Formula, Space group, System, Theory, Remark, Result, expt.
HfN5Ti2V2, "I4/mmm, #139", "(001) surface plane, 10.6 Å film", WC, -, N(E) within ~0.2 eV of EF 0.624 states/eV per atom, -
Ga5Al3AsSb7, Pmm2, -, HSE06, -, calculated widest gap in the density of states around EF 0.932 eV; calculated ε(lowest unoccupied) − ε(highest occupied) 0.932 eV, -
Ga4Te2SeS, -, "neutral Ga vacancy (site 5 of 8) in a sheet, 32-atom cell", PBEsol, doubtful, E_vac − E_VBM 5.32 eV, -
Ge2HfTa3, "Fmm2, #42", -, SevenNet-0 (machine-learned potential), -, volume per atom 17.7 Å^3/atom, -
Cs2MgSnTe4, I-42m, "(100) surface, 4.5 Å film", N12-SX, doubtful: it includes the strain energy of another functional's geometry, E_surf 0.16 J m-2, -
PbS3Sn2, "P-3m1, #164", "(11-20) surface plane, 6.1 Å film", PBEsol, -, work function 4.05 eV, -
FeO4Se, "Pmn2_1, #31", "N_O defect (site 1 of 3), 6.25% N", r2SCAN, not the ground state, a 6.004 angstrom; lattice constant b 4.983 angstrom; unit cell dimension c 4.764 angstrom; average nearest-neighbor distance at the doped site 1.645 angstrom; relative change in volume per atom -0.931 %, -
PtTe, "R-3m, #166", -, r²SCAN+rVV10, -, a 3.957 angstrom; unit cell dimension c 20.30 angstrom, "a = 3.961, c = 19.815 Å (ZrCl-type rhombohedral, 200 K, hexagonal setting, single crystal x-ray diffraction)"
Ba2Au2Sn, Immm, "(100) surface, 4.8 Å film", HSEsol, -, E_vac − E_CBM 2.35 eV, -
AgBiSr, "P6_3mc, #186", "(11-20) surface plane, 7.3 Å film", r2SCAN, -, calculated bandgap 0.26 eV, -
CN4Nb8, "P4/mmm, #123", "Cl_C defect, 1 in 4", r2SCAN, -, a 4.405 angstrom; unit cell dimension c 8.728 angstrom; mean dopant–neighbour distance over the 6 closest atoms 2.492 angstrom; relative change in volume per atom 1.312 %, -
TaNbMo5P7, P3m1, "Cl substituting for P (site 2 of 7), 1 in 21", HSE06, -, N(E) within ~0.4 eV of EF 0.357 states/eV per atom, -
Cu4SnSb, F-43m, "neutral Sn-on-Sb antisite, 24-atom cell, from the pure elements", TPSS, doubtful: it includes the strain energy of another functional's geometry, ΔEf -0.35 eV, -
Al2S2Se, "I4_1md, #109", "neutral V_Al defect, 40-atom cell", HSE12, -, calculated widest gap in the density of states around EF 1.996 eV; calculated ε(lowest unoccupied) − ε(highest occupied) 1.996 eV; net spin magnetization integrated over the cell 1 μB; largest on-site spin moment 0.341 μB, -
VCr5, Cmmm, -, LDA, -, N(E) within ~0.2 eV of EF 0.581 states/eV per atom, -
ordered Zr0.5Ti0.5N, "P3m1, #156", "C_N defect (site 2 of 6), 16.7% C", LDA, -, N(E) within ~0.4 eV of EF 0.330 states/eV per atom, -